Formula; Space group; Case; observed; Method; Remark; Result
Al5La4O24Si2Sr4Ta; P-42m; -; -; r2SCAN; -; "shear modulus 133 GPa; Young's modulus 327 GPa"
Si3As4; P21/m; temperature: 300; -; HSE06; -; lattice thermal conductivity along c at 300 K by the Boltzmann equation in HSE06 2.24 W/(m K)
NiSc2Tc(310) surface; Fm-3m; spin polarization neglected; -; r2SCAN+rVV10; -; work function 3.47 eV
BrCsNa8(001) surface; P4mm; a different cut; -; r2SCAN+rVV10; perhaps lowered by a distortion; surface energy 0.24 J/m2
Hg2Ni3O8Sb; P4_32_12; -; -; r2SCAN+U; -; calculated band gap 0.53 eV
As4CuGaSi2; I-4; -; -; HSE06; -; volume 21.1 Å³/atom
YCu3Sc2S6; P31m; -; -; r2SCAN; -; bulk modulus 86 GPa
AgIn2LiTe4; I-4; temperature: 300; -; r2SCAN; -; "lattice thermal conductivity in its best direction at 300 K by the Boltzmann equation in r2SCAN 2.54 W/(m K); mean lattice thermal conductivity with one isotope of each element at 300 K by the Boltzmann equation in r2SCAN 2.53 W/(m K); share of the heat-carrying phonons' scattering that is by four-phonon collisions in r2SCAN at 300 K 30 %; free path beyond which half of the heat is carried at 300 K by the Boltzmann equation in r2SCAN 112.5 nm; lattice thermal conductivity along a at 300 K by the Boltzmann equation in r2SCAN 2.50 W/(m K); lattice thermal conductivity along b at 300 K by the Boltzmann equation in r2SCAN 2.50 W/(m K)"
Al2MgMnO6; R3; temperature: 300; -; r2SCAN+U; without scattering by spins; "lattice thermal conductivity in its best direction at 300 K by the Boltzmann equation in r2SCAN+U 26.43 W/(m K); mean lattice thermal conductivity with one isotope of each element at 300 K by the Boltzmann equation in r2SCAN+U 23.79 W/(m K); lattice thermal conductivity along a at 300 K by the Boltzmann equation in r2SCAN+U 22.19 W/(m K); lattice thermal conductivity along b at 300 K by the Boltzmann equation in r2SCAN+U 22.19 W/(m K); lattice thermal conductivity along c at 300 K by the Boltzmann equation in r2SCAN+U 26.43 W/(m K)"
SnGeS2; P21/m; -; -; r2SCAN+rVV10; -; formation energy -0.38 eV/atom
Os4Ru4Sn3Ta4Ti3W12; Amm2; -; -; HSE06; -; calculated band gap 0.00 eV
Ba4Ga12P6Sn4Zn(211) surface; I-43m; -; -; r2SCAN; -; surface energy 0.72 J/m2
Al2Fe3Si3; P-1; -; band gap 0.18 eV (polycrystal, Arrhenius plot of resistivity); HSE06; -; calculated least direct gap 1.16 eV
Pd3Zn4; Immm; (001) surface; -; r2SCAN; -; surface energy 1.07 J/m2
Co4LaSb9Sn3; R3; -; -; derived from AMSET without the carriers' screening of phonons (r2SCAN's bands fitted to HSE06's, with spin-orbit coupling), and from the phonons' Boltzmann equation (r2SCAN+rVV10); -; peak figure of merit with electrons at 300 K for the calculated lattice 0.41
Al2B2O7Sr; P312; -; -; HSE06; -; calculated least direct gap 6.51 eV
Br2La2Te; R-3m; -; -; r2SCAN+rVV10; -; "least plasma energy over polarisations 0.17 eV; ratio of the second-greatest to the greatest of the three principal plasma energies 1; share of sunlight that a flat surface absorbs 60 %; transmittance of daylight through a film 200 nm thick 0.00 %; plasmonic quality −ε1/ε2 at 555 nm 0.00; reflectance at 555 nm 32 %"
Sr3SiO5 (tristrontium silicate); P4/ncc; (100)-oriented surface; -; r2SCAN; -; surface energy 1.03 J/m2
GeLuSe3(0001) surface; P-31m; -; -; r2SCAN+rVV10; -; surface energy 0.13 J/m2
GaPtS(100) surface; P2_1/c; -; -; r2SCAN; -; work function 5.19 eV
GeInTe2; P4/mmm; -; -; r2SCAN; -; calculated band gap 0.00 eV
O8Pt3Ti; P-1; -; -; r2SCAN+U; -; formation energy -1.30 eV/atom
BaBiF4Sr2; P4/mmm; -; -; r2SCAN; -; "density 5.53 g/cm³; energy above competing phases 58 meV/atom; cohesive energy 4.81 eV/atom; states at Fermi level 0.10 per eV per atom"
Al3MgP5Si; P2_1; -; -; r2SCAN; -; volume 20.7 Å³/atom
NiPtS2Br2; P-3m1; -; -; r2SCAN+rVV10; -; "shear modulus 23 GPa; Young's modulus 58 GPa"
S4SiZn2; I-4; -; -; r2SCAN+rVV10; -; "density-of-states mass of the electrons 0.51 mₑ; density-of-states mass of the holes 3.08 mₑ; electrons' least distance to the next band, among the states near their edge 0.08 eV; electron mass in the lightest direction 0.39 mₑ; electron mass in the heaviest direction 0.86 mₑ; distance from the electrons' edge to the other spin's 0.00 eV"
low-temperature phase manganese bismuth(21-30) surface; P6_3/mmc; -; -; r2SCAN; -; work function 4.22 eV
InNbBr6; P312; (10-12) surface; -; r2SCAN+rVV10; may be polar; surface energy 0.15 J/m2
Ru16Ge7Si9; R3; -; -; r2SCAN; -; net magnetic moment 0.00 μB/atom
LiFeO2 (lithium iron(III) oxide); R-3m; temperature: 300, grain: 20; -; Boltzmann equation in PET-OMat, on a structure that the potential relaxed and DFT didn't; -; mean lattice thermal conductivity in grains of 20 nm at 300 K by the Boltzmann equation in a learned potential 4.11 W/(m K)
γ-copper(I) iodide; F-43m; -; volume 27.74 Å³/atom (diffraction); r2SCAN+rVV10; -; volume 26.7 Å³/atom
Ga7AsN8; Cmc21; -; -; r2SCAN+rVV10; -; net magnetic moment 0.00 μB/atom